Computed values

Formula & Symmetry & Case & Method & Calculated bandgap energy [eV] & measured \\
\hline
B$_8$AsP & #160 & - & HSE06 & 2.5 & - \\
chalcopyrite MgSiAs$_2$ & #122 & - & DD-RSH-CAM with spin-orbit coupling & 1.9 & band gap = 1.83 eV \\
ThGe$_4$S$_6$ & #2 & - & HSE06 & 2.1 & - \\
LiTaO$_2$ & #194 & - & HSE06 & 2.7 & - \\
Sr$_3$ZnSi$_2$O$_8$ & #15 & - & HSE06 & 6.1 & - \\
YLF (LiYF$_4$) & - & - & evGW0 & 13.1 & optical gap = 10.7 eV (single crystal, reflection spectra) \\
Cs$_4$SCl$_2$ & #65 & - & DD-r2SCANH with spin-orbit coupling & 3.8 & - \\
MgBe$_2$Se$_3$ & #9 & - & r2SCAN & 3.2 & - \\
Mg7Si2B10 & Pmn21 & - & r2SCAN & 0.0 & - \\
ZrTiO$_4$ & #88 & - & HSE06 & 4.9 & ZrTiO4 (alloy, Pbcn): band gap = 3.65 eV (diffuse reflectance at room temperature) \\
rhombohedral GeSe & #160 & - & HSE06 with spin-orbit coupling & 0.6 & GeSe (orthorhombic, Pnma): band gap = 1.14 eV (single crystal) \\
ThNi$_2$P$_2$ & #139 & - & r2SCAN & 0.0 & - \\
AlRe$_3$O$_{12}$ & #15 & - & r2SCANh & 5.4 & - \\
SrPbSeS & #123 & - & HSE06 & 1.2 & - \\
normal spinel MgGa$_2$O$_4$ & - & - & DD-r2SCANH with spin-orbit coupling & 6.7 & - \\
LiCaAlF$_6$ & #163 & - & DD-r2SCANH & 14.3 & band gap = 12.65 eV (single crystal, synchrotron VUV reflection and luminescence excitation spectra) \\
Al$_2$OSe$_2$ & #164 & - & G0W0 with spin-orbit coupling & 5.3 & - \\
SrPt$_2$Al & #166 & - & PBEsol & 0.0 & - \\
Bi$_2$O(SeO$_3$)$_2$ & #138 & - & DD-RSH-CAM with spin-orbit coupling & 3.8 & - \\
Cu$_3$Au$_3$Nb$_2$Se$_8$ & #160 & - & r2SCANh & 1.8 & - \\
InAlP$_2$ & #115 & - & DD-r2SCANH with spin-orbit coupling & 2.4 & Al0.5In0.5P (alloy, F-43m): smallest direct gap = 2.61 eV (film, 6e+17 carriers per cm³, p-type cladding layer in laser structure, photoreflectance) \\
Lu$_2$Zr$_4$O$_{11}$ & #8 & - & G0W0 with spin-orbit coupling & 6.0 & - \\
ZnBe$_3$Se$_4$ & #215 & - & DD-RSH-CAM with spin-orbit coupling & 3.8 & - \\
NbO$_2$ & #14 & - & HSE06 & 1.2 & NbO2 (I41/a): band gap = 0.88 eV \\
CoRuPS & #31 & - & r2SCAN & 0.0 & - \\
RbPbF$_3$ & #161 & - & r2SCAN+rVV10 & 4.5 & - \\
NaLa$_2$BiSeS & #164 & - & rev-vdW-DF2 & 0.4 & - \\
FeZn$_7$ & #225 & - & r2SCAN & 0.0 & - \\
alpha-Al$_2$S$_3$ & #169 & - & DD-RSH-CAM & 4.8 & band gap = 4.1 eV (α, 300 K) \\
Al3BO6 & Pnma & - & HSE06 & 7.6 & - \\
Rb$_4$Hf$_2$(O$_2$)F$_{10}$ & #58 & - & HSE06 & 6.3 & - \\
Cs$_6$Sn$_2$O$_7$ & #14 & start: r²SCAN & GW (G₀W₀@r2SCAN) & 4.8 & - \\